formula & symmetry & case & theory & remark & result & lab value \\
\hline
tetragonal PdNa2I2Br4 & I4/mmm, no. 139 & - & HSE06+D3(BJ) & doubtful: the k-points may have missed a band edge, or a crossing of bands & calculated energy gap 1.1 eV & - \\
cubic Li$_{2}$AgIn & F$\bar{4}$3m, #216 & (110) face, 9.2-Å-thick slab & DFT-PBEsol & - & vacuum work function 4.0 eV & - \\
2H-SnS$_{2}$ & - & nanosheet, 3-layer & PBE0@PBE & - & electron affinity 4.8 eV & SnS2 (P-3m1): electron affinity = 4.16 eV (single crystal, 300 K, slight surface contamination, possible band bending, XPS and IPES) \\
CuAu-I Al$_{0.5}$In$_{0.5}$As & - & - & PET-MAD-S 1.6 (machine-learned potential) & - & G$_{H}$ 31.08 GPa; Young's modulus (Voigt–Reuss–Hill average) 80.01 GPa; mixing enthalpy with respect to F$\bar{4}$3m InAs and F$\bar{4}$3m AlAs 14.49 meV/atom; Poisson's ratio (Voigt–Reuss–Hill average) 0.287; longitudinal sound speed in the polycrystalline material 4.683 km/s; speed of sound (shear waves, polycrystal) 2.559 km/s & - \\
hexagonal In$_{2}$MnFeO$_{6}$ & P$\bar{6}$m2, #187 & - & DFT-PBE & not the ground state & D(E) averaged from about 0.4 eV below to about 0.4 eV above E$_{F}$ 0.201 states/eV per atom; near-E$_{F}$ spin polarization -10.34 %; maximum spin magnetic moment on a single atom 3.654 Bohr magnetons & - \\
monoclinic NiZnGa$_{4}$ & C2/m, #12 & - & DFT-PBEsol & - & V/N 16 Å^3/atom & - \\
eta2-AlCu & C2/m & (010) surface, 8.0 Å film & DFT-r2SCAN & - & D(E) averaged from about 0.2 eV below to about 0.2 eV above E$_{F}$ 0.329 states/eV per atom & - \\
MoGeSi & I4mm & neutral Ge-on-Mo antisite, 27-atom cell, from the pure elements & optB88-vdW & doubtful: it includes the strain energy of another functional's geometry & ΔE$_{f}$ 4.7 eV & - \\
ScSbSe2Te & R3m & sheet, 1 layer & PBE+D3(BJ) & - & mean nearest-neighbour (NN) spacing 2.803 Å; thickness excluding van der Waals radii 6.768 Å; a-axis lattice constant 3.990 Å & - \\
hexagonal PtTe & P6$_{3}$/mmc, #194 & (10$\bar{1}$0) face, 14.6-Å-thick slab & DFT-r2SCAN & doubtful: it includes the strain energy of another functional's geometry & γ$_{surf}$ 0.4 J m-2 & - \\
orthorhombic Ga$_{2}$AlSbAs$_{2}$ & Imm2, #44 & (100) face, 8.3-Å-thick slab & RPBE & doubtful: it includes the strain energy of another functional's geometry & γ$_{surf}$ 0.5 J m-2 & - \\
vacancy-ordered double perovskite Cs2SnBr6 & Fm-3m & (111) surface, 6.2 Å film & PBE+D3 & - & electron affinity 4.4 eV & - \\
Ge2N2O & Cmc21 & - & DFT (LDA) & - & enthalpy of formation -0.8 eV per atom & - \\
monoclinic Al$_{5}$GaSb$_{6}$ & Cm, #8 & - & DFT-PBE & - & minimum interatomic distance 2.694 Å & - \\
ZrTiN2 & P-6m2 & Hf substituting for Ti, 25% Hf & DFT-PBEsol & - & a-axis lattice constant 3.072 Å; unit cell dimension c 5.303 Å; mean distance between the dopant and its 6 nearest neighbours 2.206 Å; relative change in volume per atom 2.663 % & - \\
orthorhombic ordered Hf$_{0.25}$Zr$_{0.75}$O$_{2}$ & Amm2, #38 & point defect N$_\text{O}$ (site 1 of 6), with 12.5% nitrogen & DFT-PBE & - & a-axis lattice constant 3.614 Å; b-axis lattice constant 7.412 Å; unit cell dimension c 10.37 Å; mean distance between the dopant and its 2 nearest neighbours 2.110 Å; relative change in volume per atom 1.096 % & - \\
TiNi2AuZn2 & P4mm & (110) surface, 8.4 Å film & DFT-PBE & - & mean nearest-neighbour (NN) spacing 2.507 Å; z$_{max}$ − z$_{min}$ of the slab's atomic positions 6.683 Å; minimum interatomic distance 2.410 Å & - \\
monoclinic Hg$_{3}$ZnCdSeTe$_{4}$ & Cm, #8 & - & DFT-PBEsol & - & enthalpy of formation -0.2 eV per atom & - \\
tetragonal SnF$_{4}$ & I4/mmm, #139 & - & HSE06@PBE & - & calculated minimum direct band gap 5.688 eV & - \\
cubic Tl$_{3}$NbSe$_{4}$ & I$\bar{4}$3m, #217 & point defect Ti$_\text{Nb}$, 1-in-4 replacement & DFT-PBE & - & calculated max. energy gap near E$_{F}$ 1.982 eV; calculated energy separation between the highest filled and lowest empty states 0.000 eV & - \\
trigonal CoAl$_{2}$ & P$\bar{3}$m1, #164 & (11$\bar{2}$0) face, 4.1-Å-thick slab & DFT (LDA) & - & vacuum work function 4.4 eV & - \\
monoclinic TaW$_{2}$Mo & C2/c, #15 & - & EAM (force field) & - & V/N 16 Å^3/atom & - \\
2H-WS$_{2}$ & P6$_{3}$/mmc, #194 & nanosheet, 3-layer & HSE06@PBE & - & calculated minimum direct band gap 2.358 eV & WS2 (P63/mmc): smallest direct gap = 1.97 eV (roughly, as the A exciton's energy, at an unstated temperature, by spectroscopic ellipsometry, on exfoliated multilayer flakes) \\
orthorhombic ordered WS$_{1.5}$Te$_{0.5}$ & Pmn2$_{1}$, #31 & - & PBE+D3(BJ) & without LO-TO splitting & highest phonon wavenumber at q = 0 (without LO–TO splitting) 412 cm^-1 & - \\
monoclinic Fe$_{3}$Pt$_{6}$Ni$_{2}$Ag & C2/m, #12 & - & EAM (force field) & - & incompressibility 218 GPa & - \\
monoclinic Na$_{2}$Mg$_{2}$SbP & Cm, #8 & - & AM05 & doubtful: it includes the strain energy of another functional's geometry & mixing enthalpy with respect to P63mc NaMgP and P63mc NaMgSb 15.85 meV/atom & - \\
β-Si$_{3}$N$_{4}$ & P6$_{3}$/m, #176 & point defect C$_\text{N}$ (site 1 of 2), 1-in-16 replacement & PBE0 & - & calculated energy separation between the highest filled and lowest empty states 2.690 eV; maximum spin magnetic moment on a single atom 0.387 Bohr magnetons & - \\
BiSbTe$_{3}$ & - & nanosheet & DFT-PBE & - & calculated max. energy gap near E$_{F}$ 0.821 eV; calculated energy separation between the highest filled and lowest empty states 0.821 eV & - \\
PtNiSi2 & Pmn21 & (100) surface, 3.5 Å film & DFT (LDA) & - & D(E) averaged from about 0.2 eV below to about 0.2 eV above E$_{F}$ 0.640 states/eV per atom & - \\
rhombohedral Sb$_{2}$Se$_{2}$Te & R$\bar{3}$m, #166 & nanosheet, 1-layer & HSE03 & - & electron affinity 4.5 eV & - \\
wurtzite HgTe & - & (10$\bar{1}$0) face, 8.0-Å-thick slab & DFT-r2SCAN & - & ionisation energy 5.1 eV & HgTe (F-43m): ionisation energy = 5.5 eV (photoelectric threshold) \\
cubic Mg$_{3}$MnO$_{4}$ & Pm$\bar{3}$m, #221 & point defect Cu$_\text{Mn}$, 1-in-4 replacement & DFT-PBEsol & - & calculated energy separation between the highest filled and lowest empty states 0.000 eV & - \\